{"formula": "rhombohedral tantalum vanadium sulfide TaVS₂", "sg": "R3̄m", "xc": "SevenNet-l3i5 (machine-learned potential)", "remark": "doubtful: it relaxed to a cell whose proportions differ from the given one's by over 8%", "bulk modulus [GPa]": 161}
{"formula": "trigonal WSiC₂", "sg": "P3m1", "xc": "PET-OMat-S (machine-learned potential)", "bulk modulus [GPa]": 220}
{"formula": "orthorhombic AgGaSeTe", "sg": "I2₁2₁2₁", "xc": "DFT (PBEsol)", "bulk modulus [GPa]": 53}
{"formula": "SnSiO4", "sg": "Cmmm", "xc": "LDA+U", "bulk modulus [GPa]": 248}
{"formula": "AlIn2N3", "sg": "P-3m1", "xc": "PET-OMAD-S (machine-learned potential)", "bulk modulus [GPa]": 189}
{"formula": "hexagonal ordered In₀.₅Ga₀.₅Se", "sg": "P6̄m2", "xc": "PET-OMAD-S+D3(BJ) (machine-learned potential)", "bulk modulus [GPa]": 36}
{"formula": "orthorhombic ordered NbAs₀.₅P₀.₅", "sg": "Imm2", "xc": "PET-OMAD-S (machine-learned potential)", "bulk modulus [GPa]": 167}
{"formula": "orthorhombic tin molybdenum sulfide SnMoS₄", "sg": "Imma", "xc": "SevenNet-0 (machine-learned potential)", "bulk modulus [GPa]": 28}
{"formula": "cubic intermetallic HfNbFe₄", "sg": "F4̄3m", "xc": "SevenNet-0 (machine-learned potential)", "bulk modulus [GPa]": 150}
{"formula": "FeZn5Te6", "sg": "P3m1", "xc": "PET-OMat-S (machine-learned potential)", "bulk modulus [GPa]": 42}
{"formula": "orthorhombic GeWO₅", "sg": "Amm2", "xc": "PET-OMAD-S (machine-learned potential)", "bulk modulus [GPa]": 191}
{"formula": "rhombohedral platinum bismuth antimonide Pt₄Bi₇Sb", "sg": "R3", "xc": "SevenNet-l3i5 (machine-learned potential)", "bulk modulus [GPa]": 87}
{"formula": "orthorhombic Pb₅Ge₂Si₅", "sg": "Pmm2", "xc": "PET-MAD-S 1.6 (machine-learned potential)", "bulk modulus [GPa]": 53}
{"formula": "monoclinic ordered Sn₀.₄Ge₀.₆S", "sg": "C2/m", "xc": "PET-OMat-S (machine-learned potential)", "bulk modulus [GPa]": 46}
{"formula": "hexagonal ordered Sn₀.₅Ge₀.₅", "sg": "P6₃/mmc", "xc": "DFT (PBEsol)", "remark": "doubtful: it relaxed to a cell whose proportions differ from the given one's by over 8%", "bulk modulus [GPa]": 63}
{"formula": "tetragonal intermetallic PbCu₂", "sg": "I4/mmm", "xc": "PET-OMat-S (machine-learned potential)", "bulk modulus [GPa]": 74}
{"formula": "monoclinic ordered Ba₀.₅Sr₀.₅Si₂", "sg": "P2/m", "xc": "PET-MAD-S 1.6 (machine-learned potential)", "bulk modulus [GPa]": 51}
{"formula": "trigonal Tl₂As₂HfS₆", "sg": "P3̄", "xc": "PET-MAD-S 1.6 (machine-learned potential)", "bulk modulus [GPa]": 31}
{"formula": "CsRbH2", "sg": "R-3m", "xc": "DFT (PBE)", "bulk modulus [GPa]": 10}
{"formula": "orthorhombic ordered In₀.₇₅Ga₀.₂₅", "sg": "Cmmm", "xc": "PET-OMat-S (machine-learned potential)", "bulk modulus [GPa]": 36}
{"formula": "cubic intermetallic PdAu₇", "sg": "Fm3̄m", "xc": "DFT (PBE)", "bulk modulus [GPa]": 144}
{"formula": "cubic Ru", "sg": "Fm3̄m", "xc": "DFT (PBE)", "bulk modulus [GPa]": 304, "expt.": "Ru (hcp, P63/mmc): bulk modulus 320.8 GPa"}
{"formula": "hexagonal ordered Hf₀.₅Zr₀.₅N", "sg": "P6̄m2", "xc": "PET-OMat-S (machine-learned potential)", "bulk modulus [GPa]": 237}
{"formula": "trigonal ordered ZrS₀.₅Se₁.₅", "sg": "P3m1", "xc": "GFN1-xTB (tight binding)", "remark": "doubtful: it relaxed to a cell whose proportions differ from the given one's by over 8%", "bulk modulus [GPa]": 48}
{"formula": "rutile GeO2", "sg": "P42/mnm", "case": "on the lattice of VO2", "xc": "DFT (r2SCAN)", "bulk modulus [GPa]": 183, "expt.": "GeO2 (rutile type, P42/mnm): bulk modulus 265 GPa (K' fixed at 4, high-pressure X-ray diffraction)"}
{"formula": "tetragonal lead aluminum hafnium oxide PbAl₂HfO₆", "sg": "P4/mmm", "xc": "MACE-MPA-0 (machine-learned potential)", "bulk modulus [GPa]": 170}
{"formula": "cubic lanthanum sulfide LaS", "sg": "Fm3̄m", "case": "with the lattice vectors of LaSe", "xc": "MACE-MPA-0 (machine-learned potential)", "bulk modulus [GPa]": 47, "expt.": "unstrained LaS (Fm-3m): bulk modulus 89 GPa"}
{"formula": "hexagonal intermetallic Lu₅Sn₃", "sg": "P6₃/mcm", "xc": "DFT (r2SCAN)", "bulk modulus [GPa]": 73}
{"formula": "tetragonal K₃Cl₂Br", "sg": "I4/mmm", "xc": "DFT (PBEsol)", "bulk modulus [GPa]": 17}
{"formula": "cubic TiSiO₄", "sg": "F4̄3m", "xc": "DFT (PBE)", "bulk modulus [GPa]": 111}
{"formula": "hexagonal tantalum nitride TaN", "sg": "P6̄m2", "xc": "DFT (r2SCAN)", "bulk modulus [GPa]": 361, "expt.": "bulk modulus 351 GPa (powder, in situ high-pressure X-ray diffraction)"}
{"formula": "rock-salt SnSb", "sg": "Fm-3m", "xc": "DFT (PBEsol)", "bulk modulus [GPa]": 60}